Computed values

Task: estimate the DFT-r2SCAN result for Co3Nb2Zn2 (R-3m) (non-spin-polarized).
Answer: volume 13.9 Å³ per atom

Q: What does DFT-r2SCAN give for Al3Ga2P5 (Cm) (-0.75% [100] uniaxial strain)?
A: The volume is 20.3 Å³ per atom.

Q: What does DFT-r2SCAN give for Cd6Se5Te (C2/m) (P = 2 GPa)?
A: The volume is 23.3 Å³ per atom.

Task: estimate the DFT-r2SCAN result for Ge3Pb2 (R3m).
Answer: volume 30.0 Å³ per atom

Q: What does r²SCAN+rVV10 give for delafossite CuInO2 (R-3m)?
A: The volume is 13.5 Å³ per atom.
When it is measured, the volume is 13.60 Å³/atom (diffraction).

Q: What does DFT-PBEsol give for Ge3InIr4Y2 (P-4m2)?
A: The volume is 18.2 Å³ per atom.

Q: What does PET-OMAD-S (machine-learned potential) give for YPt7 (Fm-3m)?
A: The volume is 15.8 Å³ per atom.

Q: What does vdW-DF3-opt1 give for Ni2AgCu3 (P4/mmm)?
A: The volume is 11.9 Å³ per atom.

Q: What does DFT-HSE06 give for GaGd4Hg2Pt (Pmmm)?
A: The volume is 24.7 Å³ per atom.

Q: What does DFT-PBEsol give for Zn2SSe (Cm) (+1% uniaxial strain along [100])?
A: The volume is 20.9 Å³ per atom.

Task: estimate the DFT-r2SCAN result for Cu4GeMg2S6Se2Si (Cm) (P = 15 GPa).
Answer: volume 16.7 Å³ per atom

Q: What does rVV10 give for C4H7BrINS2 (Cc) (-1.5% [100] uniaxial strain)?
A: The volume is 13.9 Å³ per atom.
Experimentally, unstrained C4H7BrINS2 (Cc) has a volume of 14.56 Å³/atom (293 K, diffraction).

Task: estimate the DFT (LDA) result for Hg2LiS4Tl (I-42m).
Answer: volume 23.6 Å³ per atom

Q: What does DFT-PBEsol give for CrB-type niobium monoboride (biaxially strained by +1% in the (010) plane)?
A: The volume is 11.4 Å³ per atom.
Experiment gives unstrained NbB (Cmcm) a volume of 11.39 Å³/atom (diffraction).

Task: estimate the rVV10 result for Br5C2Cl6SeTa (Cmc2_1).
Answer: volume 28.6 Å³ per atom

Task: estimate the rev-vdW-DF2 result for Cr3MnSe8 (R-3m) (biaxially strained by -1.5% in the (0001) plane).
Answer: volume 20.3 Å³ per atom